[r²SCAN] Cd2Pb2Se5Zn (space group Cm): computed bandgap = 1.47 eV
[SCAN+rVV10] BiClMg4Se2 (space group I4/mmm): computed bandgap = 1.18 eV
[HSE06] NbTaZr (space group P3m1), -3.6% (0001) biaxial strain: computed bandgap = 0.00 eV
[PBEsol] Ir3Sc4 (space group R-3m): computed bandgap = 0.00 eV
[PBEsol] chalcopyrite CuInS2 (space group I-42d), under 3 GPa (remark: doubtful: the gap is so narrow that the bands may be crossed or inverted): computed bandgap = 0.12 eV; vs measured: CuInS2 (chalcopyrite, I-42d) at ambient pressure: band gap = 1.53 eV (single crystal, 300 K, spectroscopic ellipsometry)
[PBEsol] Au3W (space group Pmmn), -0.75% uniaxial deformation along [010]: computed bandgap = 0.00 eV
[HSE06] Al6As7B (space group R3m), +1.5% (0001) biaxial strain: computed bandgap = 1.01 eV
[r²SCANh] RuAgF6 (space group P-31c): computed bandgap = 1.64 eV